Simulation summary

Task: estimate the PBE0 result for rhombohedral ordered YSc₀.₅In₀.₅N₂ in R3̄m, #166.
Answer: calculated Eg^dir 3.253 eV

Q: What does HSE06@PBE give for 2H-carborundum?
A: The calculated Eg^dir is 5.070 eV.
Experiment gives SiC (3C, F-43m) a smallest direct gap of 6.0 eV (298 K).

Q: What does HSE03 give for rhombohedral lanthanum aluminum oxide (LaAlO₃) in R3̄, #148?
A: The calculated Eg^dir is 5.629 eV.
In experiments on LaAlO3 (R-3c), the band gap is 5.6 eV (single crystal, optical measurement).

Task: estimate the HSE06 result for trigonal ordered W₀.₅Mo₀.₅S₂ in P3̄m1, #164.
Answer: calculated Eg^dir 2.057 eV
Measurements on W0.5Mo0.5S2 (alloy, P63/mmc) find a smallest direct gap of 1.92 eV (80 K, reflectance).

Q: What does HSE06@PBE give for monoclinic SnGeSiN₄ in Pm, #6 (-3.6% (100) biaxial strain)?
A: The calculated Eg^dir is 2.944 eV.

Q: What does LAK give for orthorhombic ScPb₂NbO₆ in Amm2, #38 (+2% (001) biaxial strain)?
A: The calculated Eg^dir is 3.236 eV.
As measured, unstrained ScPb2NbO6 (alloy, Pm-3m) has a band gap of 3.2 eV (optical absorption edge).

Q: What does HSE06@PBE give for orthorhombic ordered Na₀.₅Li₀.₅InSe₂ in C222₁, #20?
A: The calculated Eg^dir is 2.326 eV.

Q: What does HSE06@PBE give for rhombohedral lithium metaphosphate (LiPO₃) in R3m, #160?
A: The calculated Eg^dir is 5.285 eV.

Q: What does GW (G0W0@PBEsol) give for Sc3AlN4 in Pmmm (+1.5% biaxial strain in the (100) plane)?
A: The calculated Eg^dir is 1.315 eV.

Q: What does PBE0@PBE give for orthorhombic GeSi₂N₄ in Imma, #74 (uniaxial strain ∥ [100]: +2.4%, transverse dimensions constant)?
A: The calculated Eg^dir is 3.672 eV.

Task: estimate the HSE06 result for Cu2InScO4 in P-3m1.
Answer: calculated Eg^dir 3.167 eV

Task: estimate the SCAN result for Ga2Al4PAs5 in P3m1 (+2.4% shear strain between [0001] and [1-100]).
Answer: calculated Eg^dir 1.375 eV

Q: What does HSE06@PBE give for molybdite (molybdic oxide) (uniaxial strain ∥ [100]: +2%, transverse dimensions constant)?
A: The calculated Eg^dir is 4.250 eV.
As measured, MoO3 (orthorhombic alpha-MoO3, Pnma) has a smallest direct gap of 3.2 eV (nanostructure, diffuse reflectance spectroscopy).

Task: estimate the HSE06@PBE result for rhombohedral Ba₂HgB₂O₆ in R3̄m, #166.
Answer: calculated Eg^dir 3.373 eV

Task: estimate the RPBE result for a 2D slab of SnPt₃S₂Se₆ (uniaxially strained by -1.6% along a shortest lattice vector).
Answer: calculated Eg^dir 1.102 eV

Q: What does AM05 give for tetragonal ordered Mg₀.₅Zn₀.₅O in P4/mmm, #123?
A: The calculated Eg^dir is 2.786 eV.
In experiments on Mg0.5Zn0.5O (alloy, P63mc), the band gap is 4.5 eV (film).

Task: estimate the GW (G0W0@PBE) result for tetragonal BaAl₂TiO₆ in P4/mmm, #123.
Answer: calculated Eg^dir 1.768 eV

Task: estimate the PBE+D3(BJ) result for rhombohedral ordered InTe₀.₂₅Se₀.₅S₀.₂₅ in R3m, #160.
Answer: calculated Eg^dir 0.269 eV

Q: What does LAK give for monoclinic lead oxymolybdate (Pb₂MoO₅) in C2/m, #12 (+1% [010] uniaxial strain)?
A: The calculated Eg^dir is 3.350 eV.

Task: estimate the HSEsol result for orthorhombic Hf₂ZrSiO₈ in Cmmm, #65.
Answer: calculated Eg^dir 4.194 eV

Q: What does PBEsol give for rh-indium sesquioxide?
A: The calculated Eg^dir is 0.935 eV.
As measured, In2O3 (Ia-3) has an optical gap of 3.7 eV (roughly, the onset of strong absorption, above a weak onset, at an unstated temperature).

Q: What does HSEsol give for rock-salt barium sulphide?
A: The calculated Eg^dir is 3.142 eV.
Experiment gives BaS (Fm-3m) a smallest direct gap of 3.94 eV (NaCl type, single crystal, 2 K, direct gap at X point).

Q: What does PBEsol give for rhombohedral SnCdSe₂ in R3m, #160?
A: The calculated Eg^dir is 0.721 eV.

Q: What does PBE+D3 give for hexagonal AlBN₂ in P6̄m2, #187 (P = 2 GPa)?
A: The calculated Eg^dir is 2.188 eV.